DFT results

Formula & Space group & Case & measured & Method & Result \\
\hline
2H-WSe₂ & P6₃/mmc & at 2 GPa & - & GFN1-xTB (tight binding) & lowest optical phonon frequency at Γ (imaginary shown as negative) 28.76 cm⁻¹ \\
Fe₂BiTiO₆ & R3 & +2% equibiaxial strain in (0001) & - & DFT-PBEsol & magnetic moment per atom 0.00 μ_B/atom \\
GeBi₂SeTe₃ & - & sheet & - & DFT-r2SCAN & calculated energy gap 0.31 eV \\
rock-salt VC & Fm-3m & at 3 GPa & - & DFT (LDA) & DOS near E_F (about ±0.2 eV) 0.533 states/eV per atom; average v_F 4.855 10⁵ m/s \\
rock-salt KCl & Fm-3m & - & volume = 31.08 Å³/atom (298 K, diffraction) & DFT (LDA) & volume 28.0 Å³/atom \\
wurtzite HgSe & - & - & HgSe (F-43m): volume = 28.15 Å³/atom (diffraction) & DFT-PBEsol & volume 28.9 Å³/atom \\
Nb₂O₅ & P2/m & - & Nb2O5 (C2/c): volume = 11.91 Å³/atom (diffraction) & SevenNet-l3i5+D3(BJ) (machine-learned potential) & volume 14.3 Å³/atom \\
Al₂YLaO₆ & R32 & -2.4% equibiaxial strain in (0001) & - & DFT-PBE & electron effective mass m* 1.14 m0 \\
ScMgSe₂I & P2/m & - & - & DFT-PBE & E_f -1.12 eV atom⁻¹ \\
NiCoFe & P2/m & +0.8% uniaxial strain parallel to [001] & - & EAM (force field) & strain energy 0.566 meV atom⁻¹; uniaxial tensile stress (negative in compression) 2.012 GPa \\
L10 GaTi & P4/mmm & - & - & DFT-PBEsol & DOS near E_F (about ±0.2 eV) 0.708 states/eV per atom; average v_F 4.216 10⁵ m/s \\
PdRuGe & P4/nmm & - & - & DFT-PBEsol & DOS near E_F (about ±0.2 eV) 1.321 states/eV per atom; maximum local spin moment 0.000 μB \\
Ga₂CaGeO₆ & R3̄ & at 3 GPa & - & MACE-MPA-0+D3(BJ) (machine-learned potential) & volume 11.8 Å³/atom \\
Ti₂TaZrSi₄ & Pmmm & at 8 GPa & - & DFT-PBE & DOS near E_F (about ±0.2 eV) 0.498 states/eV per atom \\
AlInO₃ & R3c & -0.75% uniaxial strain parallel to [11̄00] & - & DFT-PBEsol & mean transverse strain ε_trans 0.227 % \\
TlScF4 & P4/mmm & +2% uniaxial strain along [001] & - & DFT-PBE & calculated lowest direct band-gap energy E_dir 4.466 eV \\